At the hybrid DFT (HSE06) level, Lu3SnC (space group Pm-3m, #221) shows a calculated energy band gap of 0.0 eV.
At the rev-vdW-DF2 level, TiPt2Al (space group P4/mmm, #123) (-3% equibiaxial strain in (001)) shows a calculated energy band gap of 0.0 eV.
According to GAM, Li2AgCl (space group Cmcm, #63) has a calculated energy band gap of 0.0 eV.
According to B1WC, Al5GaPBi2Sb3 (space group Cm) has a calculated energy band gap of 0.8 eV.
According to mTASK, Na2UO4 (space group I4/mmm, #139) has a calculated energy band gap of 2.6 eV.
According to DFT (r2SCAN), La4Ru4AlGa (space group C2, #5) has a calculated energy band gap of 0.0 eV.
According to DFT (r2SCAN), Ba3MnSb2O6 (space group P-3m1, #164) has a calculated energy band gap of 0.0 eV.
At the DFT (LDA) level, NaBiS2 (space group I41/amd, #141) (+1% [110] uniaxial strain, lateral dimensions fixed) shows a calculated energy band gap of 0.7 eV. In experiments on NaBiS2 (alloy, Fm-3m), the band gap is 1.4 eV (nanostructure, optical absorption).